Computed values

AgCuO2 (Pmmm)
functional: GGA-PBEsol
volume: 12.5 Å³ per atom
experiment: AgCuO2 (R-3m): volume = 12.39 Å³/atom (diffraction)

Cu2SiS3 (Imm2), -2.25% biaxial strain in the (010) plane
functional: r²SCAN
volume: 16.9 Å³ per atom

Rb2Pb2S3 (C2/m)
functional: BEEF-vdW
volume: 35.8 Å³ per atom

LaYO2 (R-3m)
functional: r²SCAN
volume: 20.9 Å³ per atom